DFT results

ordered In0.8Ga0.2P [I-4, #82], -3% uniaxial deformation along [100] by MACE-MPA-0 (machine-learned potential) (remark: without LO-TO splitting) -> highest Γ-point phonon frequency 330 cm-1
Cu2HfSe3 [C2/m] by DFT (PBEsol) (remark: without LO-TO splitting) -> highest Γ-point phonon frequency 246 cm-1
V4AgAlC2 [P-6m2, #187] by PET-OMat-S (machine-learned potential) (remark: without LO-TO splitting) -> highest Γ-point phonon frequency 686 cm-1
CrB-type CaSi [Cmcm, #63], -3% uniaxial deformation along [100] by DFT (r2SCAN) (remark: without LO-TO splitting) -> highest Γ-point phonon frequency 376 cm-1; vs observed: CaSi (Cmcm): highest zone-centre phonon = 355.9 cm⁻¹ (film, micro-Raman at room temperature)
ordered Hg0.75Cd0.25Se0.5Te0.5 [R3m, #160], in the Hg3ZnSe2Te2 lattice by DFT (r2SCAN) (remark: without LO-TO splitting) -> highest Γ-point phonon frequency 178 cm-1
Sr2CN2F2 [P-3m1, #164], +0.5% uniaxial deformation along [1-100] by DFT (r2SCAN) (remark: without LO-TO splitting) -> highest Γ-point phonon frequency 2119 cm-1
AgAlSiO4 [I-4, #82] by DFT (PBEsol) (remark: without LO-TO splitting) -> highest Γ-point phonon frequency 936 cm-1
Ba2CuO2F [R-3m, #166] by DFT (r2SCAN) (remark: without LO-TO splitting) -> highest Γ-point phonon frequency 641 cm-1
CaGaAlS4 [Cmcm, #63] by DFT (PBEsol) (remark: without LO-TO splitting) -> highest Γ-point phonon frequency 460 cm-1
Ga7AlS8 [P3m1], -1% uniaxial strain along [11-20] by r²SCAN+D3(BJ) (remark: without LO-TO splitting) -> highest Γ-point phonon frequency 469 cm-1
LiNbTe2 [P6_3/mmc, #194] by DFT (LDA) (remark: without LO-TO splitting) -> highest Γ-point phonon frequency 356 cm-1
Zr8Pt2AgAu [I4/mmm, #139] by DFT (r2SCAN) (remark: without LO-TO splitting) -> highest Γ-point phonon frequency 233 cm-1
Mg4IrCu [I422, #97], under 5 GPa by HISS (remark: without LO-TO splitting) -> highest Γ-point phonon frequency 330 cm-1
FeAlO4 [P2_1/c, #14], in the RuAlO4 lattice by DFT (r2SCAN) (remark: without LO-TO splitting) -> highest Γ-point phonon frequency 678 cm-1
ordered In0.25Ga0.75P0.5Sb0.5 [R3m, #160], sheared by +1.5% between the [11-20] and [1-100] axes by DFT (r2SCAN) (remark: without LO-TO splitting) -> highest Γ-point phonon frequency 356 cm-1
La2AgAu [R-3m, #166] by DFT (PBEsol) (remark: without LO-TO splitting) -> highest Γ-point phonon frequency 117 cm-1
tetragonal ZrO2, sheared by +1.5% between the [100] and [001] axes by DFT (PBEsol) (remark: without LO-TO splitting) -> highest Γ-point phonon frequency 640 cm-1; vs observed: unstrained ZrO2 (tetragonal, P42/nmc): highest zone-centre phonon = 648 cm⁻¹ (powder, Raman spectroscopy)
MgZnTe2 [I-42d], -0.5% biaxial strain in the (110) plane by PET-OMAD-S (machine-learned potential) (remark: without LO-TO splitting) -> highest Γ-point phonon frequency 256 cm-1
HfTiGe2O8 [I-4] by DFT (PBEsol) (remark: without LO-TO splitting) -> highest Γ-point phonon frequency 778 cm-1
CaCuF6 [R-3, #148] by DFT (r2SCAN) (remark: without LO-TO splitting) -> highest Γ-point phonon frequency 571 cm-1
ordered ZrS1.25Se0.75 [Pm, #6] by r²SCAN+D3(BJ) (remark: without LO-TO splitting) -> highest Γ-point phonon frequency 334 cm-1
BaSrBiF [P4/nmm], on the lattice of BaCaBiF by DFT (r2SCAN) (remark: without LO-TO splitting) -> highest Γ-point phonon frequency 218 cm-1
Nb2ZnC [P6_3/mmc, #194] by DFT (r2SCAN) (remark: without LO-TO splitting) -> highest Γ-point phonon frequency 648 cm-1
WZrS2Se2 [P3m1] by optB88-vdW (remark: without LO-TO splitting) -> highest Γ-point phonon frequency 374 cm-1